Calculated properties

compound  space group  theory  volume [Å³/atom]  measured
InSSb  Pm  r2SCAN+D3(BJ)  30.8  -
BaO₄Te  P2₁/c  SevenNet-l3i5+D3(BJ) (machine-learned potential)  17.2  volume 16.71 Å³/atom (295 K, diffraction)